First-principles data

- ScGa2 (space group P6/mmm, #191): PBEsol cell volume per atom 17.1 Å³ per atom [lab value: ScGa2 (Imma): volume 18.06 Å³/atom (diffraction)]
- CaPdBN (space group P4/nmm): PBEsol theoretical band gap 0.00 eV
- Pd5NiGe4 (space group Pm, #6), +1.5% uniaxial strain parallel to [100]: PBEsol theoretical band gap 0.00 eV
- Sn3Pb3S2Te4 (space group Pm, #6), uniaxially strained by +1% along [100], zero transverse strain: N12 energy relative to the unstrained structure 0.382 meV per atom, uniaxial stress (+ tensile, − compressive) 0.524 GPa
- Rb3NbSe3Te (space group Cm, #8), Cm site ordering, fraction of unlike pairs = 53%: DD-RSH-CAM theoretical band gap 3.36 eV
- Al5NAs2P2 (space group R3m, #160): r2SCAN cell volume per atom 19.3 Å³ per atom
- MnPd2Al4 (space group R-3m, #166): PET-OMat-S (machine-learned potential) minimum optical phonon frequency ω_min at the Γ point (imaginary modes negative) 88.20 cm-1
- Al6N5As (space group R3, #146), (0001) biaxial strain, ε = -1%: PBEsol theoretical direct band gap 2.148 eV
- AuSb4 (space group I41/a): r2SCAN density ρ 7.830 g/cm³, average nearest-neighbor distance 2.709 Å, a-axis length 6.158 Å, cell length c 15.30 Å, mean distance between the antimony site and the 11 closest atoms 3.514 Å
- Mo3Ru4Co (space group Cmm2, #35): PBEsol cell volume per atom 13.7 Å³ per atom
- Ti7W6 (space group R-3m, #166): SevenNet-l3i5 (machine-learned potential) cell volume per atom 17.5 Å³ per atom
- GeTeF6 (space group R-3, #148), at p = 10 GPa: HSE06 theoretical band gap 3.16 eV
- PtNi7 (space group P-6m2, #187), +1.5% uniaxial strain parallel to [11-20]: PBEsol cell volume per atom 11.2 Å³ per atom
- D019 Fe3Ga (space group P63/mmc), -1.5% biaxial strain in the (0001) plane: r2SCAN density of states within about 0.2 eV of the Fermi energy 0.458 states/eV per atom, spin polarization near the Fermi level -37.63 %, largest single-site spin moment (m_max) 2.485 μB [lab value: unstrained Fe3Ga (Fm-3m): ordered moment 1.5 μB (for Fe, 298 K, site A)]
- ZrS3 (space group Cmcm, #63), +1% uniaxial strain parallel to [001]: LDA directional harmonic mean hole mass ⟨1/mh*⟩⁻¹ 1.271 m_e [lab value: unstrained ZrS3 (P21/m): hole mass 0.87 m_e (along b, nano-ARPES)]
- CSe2 (space group Cmce): HSE06+D3 theoretical direct band gap 3.282 eV, directional harmonic mean hole mass ⟨1/mh*⟩⁻¹ 1.030 m_e
- NiSi (space group P4/mmm, #123): LDA theoretical band gap 0.00 eV [lab value: NiSi (Pnma): band gap 0 eV (metallic, no gap)]
- Y6In2O (space group Fm-3m): TM heat of formation -0.96 eV per atom
- NbSn2PtTe8 (space group P2/m, #10): HSE06+D3(BJ) (remark: doubtful: it includes the strain energy of another functional's geometry) heat of formation -0.22 eV per atom
- A-type Y2O3: mBJ theoretical band gap 5.54 eV [lab value: Y2O3 (Ia-3): band gap 5.6 eV (approximate value)]
- Sr4Al2Ge2BiAs (space group Pm): PBEsol density of states within about 0.2 eV of the Fermi energy 0.255 states/eV per atom
- Ti2NbCu12 (space group I4/m, #87), at p = 10 GPa: PET-OMat-S (machine-learned potential) cell volume per atom 12.1 Å³ per atom
- KScC2O6 (space group R-3), on the lattice of KTlC2O6: HSE06 theoretical band gap 5.82 eV
- C12H16Cl2AuN4O2 (space group P-1), at 4 GPa: r2SCAN+D3(BJ) (remark: doubtful: the average over energy may be far from the value at the Fermi level itself, and can even change the other way) density of states within about 0.4 eV of the Fermi energy 0.072 states/eV per atom
- C14H14N4O4 (space group P-1, #2): rVV10 (remark: doubtful) electron effective mass m* 3.75 m_e
- MoIr2Co (space group Ama2, #40): PET-OMat-S (machine-learned potential) minimum optical phonon frequency ω_min at the Γ point (imaginary modes negative) 94.06 cm-1
- Pb4SSe2Te (space group R3m): r2SCAN (remark: doubtful) cell length c 43.03 Å
- Mo2VSi2 (space group P4/mbm, #127), (001) biaxial strain, ε = -2.4%: PBEsol cell volume per atom 13.5 Å³ per atom
- HfNi2Al5 (space group I4/mmm, #139): SCAN (remark: doubtful: it includes the strain energy of another functional's geometry) heat of formation -0.63 eV per atom
- MgHg2SSe2 (space group P3m1, #156): vdW-DF-cx density of states within about 0.2 eV of the Fermi energy 0.344 states/eV per atom
- HoIr3Cu2 (space group P6/mmm, #191), in the HoCo3Cu2 lattice: PBEsol spin polarization near the Fermi level -51.07 %, largest single-site spin moment (m_max) 3.643 μB
- K4Cd4As2BiSb (space group I4mm): r2SCAN cell volume per atom 30.3 Å³ per atom